Task: estimate the DFT-r2SCAN result for F$_7$MgNb (space group Imma).
Answer: E$_f$ -3.49 eV per atom

Task: estimate the r²SCAN+rVV10 result for CsNa$_2$S$_4$Ta (space group Ama2).
Answer: E$_f$ -1.32 eV per atom

Q: What does DFT-r2SCAN give for BeC$_2$MgSi (space group P3m1)?
A: The E$_f$ is -0.15 eV per atom.

Task: estimate the HSEsol result for defect chalcopyrite Al$_2$HgSe$_4$ (space group I-4).
Answer: E$_f$ -0.83 eV per atom

Task: estimate the DFT-r2SCAN result for B$_2$O$_6$PbSn (space group P-31c).
Answer: E$_f$ -2.15 eV per atom

Task: estimate the DFT-PBE result for Cs$_2$GeO$_3$ (space group Cmc2$_1$).
Answer: E$_f$ -1.67 eV per atom

Task: estimate the DFT-r2SCAN result for CePRu (space group I4$_1$md).
Answer: E$_f$ -1.09 eV per atom

Task: estimate the DFT-r2SCAN result for CdLi$_2$S$_4$Sn (space group I-42m).
Answer: E$_f$ -1.02 eV per atom

Task: estimate the DFT-r2SCAN result for HgRh$_2$U$_3$Zn$_3$ (space group P-62m).
Answer: E$_f$ -0.35 eV per atom

Task: estimate the r²SCAN+rVV10 result for rhombohedral FHoO.
Answer: E$_f$ -4.34 eV per atom
Measurements on it find a formation enthalpy of -1220 kJ/mol (powder, 298 K, oxide melt drop solution calorimetry).

Task: estimate the DFT-r2SCAN result for HgSeS2 (space group C2/c).
Answer: E$_f$ -0.04 eV per atom

Q: What does r²SCAN+rVV10 give for CdRbSb (space group P6$_3$/mmc)?
A: The E$_f$ is -0.49 eV per atom.

Q: What does DFT-PBE give for OSeTi (space group Pmmn)?
A: The E$_f$ is -2.00 eV per atom.

Task: estimate the DFT-r2SCAN result for CaBeH4 (space group Cmcm).
Answer: E$_f$ -0.45 eV per atom

Q: What does DFT-PBE give for Y3Zr2Si3 (space group P63/mcm)?
A: The E$_f$ is -0.73 eV per atom.

Task: estimate the r²SCAN+rVV10 result for Be$_2$LiN$_2$Na (space group I4/mcm).
Answer: E$_f$ -0.75 eV per atom

Task: estimate the DFT-r2SCAN result for CrO$_4$Os (space group P2/c).
Answer: E$_f$ -1.66 eV per atom

Task: estimate the r²SCAN+U result for Au$_2$MnO$_4$ (space group I4$_1$/a).
Answer: E$_f$ -0.81 eV per atom

Task: estimate the DFT-r2SCAN result for BaBiCuS3 (space group Cmcm).
Answer: E$_f$ -1.09 eV per atom

Task: estimate the r²SCAN+U result for F$_4$MnNi (space group P2/c).
Answer: E$_f$ -2.63 eV per atom

Q: What does DFT-r2SCAN give for SrCa(CO3)2 (space group P21)?
A: The E$_f$ is -2.42 eV per atom.

Task: estimate the DFT-r2SCAN result for Cs$_2$F$_5$KPb (space group I4mm).
Answer: E$_f$ -2.78 eV per atom

Q: What does DFT-HSE06 give for Lu$_2$MgS$_4$ thiospinel?
A: The E$_f$ is -2.08 eV per atom.

Q: What does DFT-r2SCAN give for Li2NiRhB (space group Cm)?
A: The E$_f$ is -0.27 eV per atom.